First-principles data

Formula, Space group, Method, Remark, Theoretical E_g [eV], measured
hexagonal Cu3S4, "P63/m, no. 176", r²SCAN, -, 0.00, -
tetragonal PdSbO4, "I41md, no. 109", r²SCAN, -, 0.00, -
triclinic Cs2Sb2TeS3, "P-1, no. 2", HSE, -, 2.05, -
CaGeO3, R-3, HSE, -, 5.82, -
monoclinic Tl4Sr3O5, "P21/m, no. 11", an optimally tuned hybrid with spin-orbit coupling, -, 2.92, -
trigonal HfCdB, "P-3m1, no. 164", r²SCAN+rVV10, -, 0.00, -
trigonal CdZnGaAsS2, "P3m1, no. 156", G0W0 with spin-orbit coupling, -, 1.66, -
orthorhombic Ti7Sn16OsO48, "Cmmm, no. 65", HSE, -, 2.06, -
HgCd2Te3, Cc, HSE, -, 1.01, -
strontium chlorapatite (Sr5(PO4)3Cl), -, HSE, -, 6.93, -
cubic CoScS, "F-43m, no. 216", DD-r²SCANH, -, 1.40, -
triclinic Mg7Ni4V4O17, "P1, no. 1", HSE, -, 2.84, -
Zn2Be2SeS3, P21, HSE, -, 4.34, -
Ta2Co3IrGa2, P-4m2, r²SCAN, -, 0.00, -
MoO3, P63, HSE, -, 3.38, MoO3 (Pnma): band gap = 2.9 eV (crystalline)
monoclinic Sc3SbTe3, "P2/m, no. 10", r²SCAN+rVV10, -, 0.00, -
monoclinic TlCoRhO4, "P21/m, no. 11", r²SCAN, -, 0.00, -
Ga2Ti5O3, P3m1, r²SCAN, -, 0.00, -
cubic MgPtBi, "F-43m, no. 216", r²SCAN+rVV10, -, 0.00, -
monoclinic Be2GaPN4, "Pc, no. 7", HSE, -, 6.53, -
Zr4SnC3, P63/mmc, GGA-PBEsol, -, 0.00, -
double perovskite Ca3WO6, -, DD-RSH-CAM with spin-orbit coupling, -, 5.98, "band gap = 3.6 eV (powder, diffuse reflectance)"
cubic Nd3AsTe3, "I4132, no. 214", HSE, 4f levels left out, 0.46, -
LiSr2Mg2AlN4, P21/c, HSE, -, 3.13, -
orthorhombic SiTe2, "Ibam, no. 72", r²SCAN+rVV10, -, 0.36, -
orthorhombic LaAg5In, "Pnma, no. 62", r²SCAN, -, 0.00, -
Mg2Sc2Te5, P63/mmc, r²SCAN+rVV10, -, 1.30, -
RbIn9As8Te2, I-4m2, HSE, -, 0.54, -
orthorhombic MnGeO4, "Cmmm, no. 65", HSE, -, 2.19, -
Hf3Zr3W4N6S8Br4F2, P3, HSE, -, 1.93, -
orthorhombic RbCa5Nb6O19, "Pmc21, no. 26", r²SCAN, -, 0.00, -
LaGaF, R-3m, r²SCAN+rVV10, -, 0.38, -